AlTeBr [P6$_3$mc, hexagonal] by r2SCAN+rVV10 → formation energy -0.86 eV/atom
K2NbSbO6 [Fm-3m] by PBEsol → formation energy -2.12 eV/atom
LiSr$_2$Mg$_7$P$_2$ [P4/nmm, tetragonal] by r2SCAN → formation energy -0.48 eV/atom
BaThF$_6$ [P$\bar{6}$m2, hexagonal] by r2SCAN → formation energy -4.30 eV/atom
LuPd2Sb [Fm-3m] by r2SCAN → formation energy -0.87 eV/atom
Cu$_2$ZnSiTe$_4$ [Amm2, orthorhombic] by r2SCAN+rVV10 → formation energy -0.15 eV/atom
Hf2TaTe2 [I4/mmm] by r2SCAN+rVV10 → formation energy -0.64 eV/atom
4H-PbI$_2$ by rev-vdW-DF2 → formation energy -0.63 eV/atom; vs lab value: PbI2 (P-3m1): formation enthalpy = -175.5 kJ/mol (standard enthalpy quoted from a thermochemical table)
ScNiZnAl [F-43m] by r2SCAN → formation energy -0.50 eV/atom
MnO(OH) [Cm] by r2SCAN → formation energy -1.68 eV/atom; vs lab value: MnO(OH) (monoclinic, P21/c): formation enthalpy = -577 kJ/mol, or -1.5 eV/atom (298 K)
TlPbLaCl$_6$ [P$\bar{6}$, hexagonal] by r2SCAN+rVV10 → formation energy -2.05 eV/atom
ScHf$_3$C$_4$ [Pm$\bar{3}$m, cubic] by r2SCAN → formation energy -0.91 eV/atom
matlockite-type BaClF [P4/nmm, tetragonal] by r2SCAN+rVV10 → formation energy -3.71 eV/atom
PdPt$_3$S$_4$ [P4$_2$/m, tetragonal] by r2SCAN → formation energy -0.50 eV/atom
CuFeS2 [I-42d] by HSE06 → formation energy -0.58 eV/atom; vs lab value: formation enthalpy = -45.5 kcal/mol (298 K)
YAu$_7$ [Fm$\bar{3}$m, cubic], no spin by r2SCAN → formation energy -0.25 eV/atom
LiAlSnS$_4$ [I$\bar{4}$, tetragonal] by r2SCAN → formation energy -1.02 eV/atom
Pd$_2$CuH$_3$ [R3m, rhombohedral] by r2SCAN → formation energy -0.02 eV/atom
Zr$_5$Ti$_9$S$_{28}$ [P2/m, monoclinic] by r2SCAN+rVV10 → formation energy -1.60 eV/atom
NaBP$_2$O$_7$ [P$\bar{1}$, triclinic] by r2SCAN+rVV10 → formation energy -2.45 eV/atom
Ba2Mo3As3 [P-6m2] by PBEsol → formation energy -0.70 eV/atom
CaPd$_2$CuAs [P4/nmm, tetragonal] by r2SCAN+rVV10 → formation energy -0.66 eV/atom
K$_2$AgP [Cmcm, orthorhombic] by r2SCAN → formation energy -0.45 eV/atom
K$_2$SnGeH$_6$ [R3m, rhombohedral] by r2SCAN+rVV10 → formation energy -0.09 eV/atom
LiSc(SO$_4$)$_2$ [P$\bar{4}$, tetragonal] by r2SCAN+rVV10 → formation energy -2.08 eV/atom
BaAuH [P$\bar{6}$m2, hexagonal] by r2SCAN+rVV10 → formation energy -0.49 eV/atom
Sn(SeO$_3$)$_2$ [P2$_1$/c, monoclinic] by r2SCAN → formation energy -1.14 eV/atom
K3CuO [Pm-3m] by r2SCAN → formation energy -0.46 eV/atom
KGaAs [P4/nmm, tetragonal] by r2SCAN → formation energy -0.43 eV/atom
monoclinic In$_2$Ge$_2$O$_7$ by r2SCAN → formation energy -1.84 eV/atom
K$_6$CdTe$_4$ [P6$_3$mc, hexagonal] by r2SCAN → formation energy -1.17 eV/atom
Ba$_2$SiTe$_4$ [P2$_1$/m, monoclinic] by r2SCAN+rVV10 → formation energy -1.28 eV/atom